formula; symmetry; theory; remark; result; lab value
Ta₂Pd₃S₈; P3̄m1; PBEsol; doubtful: it includes the strain energy of another functional's geometry; enthalpy of formation -0.6 eV per atom; -
silver gallium selenide; Ibam; PET-OMat-S+D3(BJ) (machine-learned potential); -; average volume per atom 22 Å3/atom; AgGaSe2 (I-42d): volume 24.42 Å³/atom (diffraction)
Ru₂TaMg; P4/mmm; optPBE-vdW; -; average volume per atom 16 Å3/atom; -
ZnAgSc₂; Cmcm; PET-OMat-S (machine-learned potential); -; "G_Hill 35.53 GPa; Young's modulus (Voigt–Reuss–Hill average) 92.00 GPa; VRH Poisson's ratio 0.295; aggregate compressional wave velocity V_P 4.680 km/s; v_t (polycrystal) 2.524 km/s; Debye temperature from elastic wave velocities 311.2 K"; -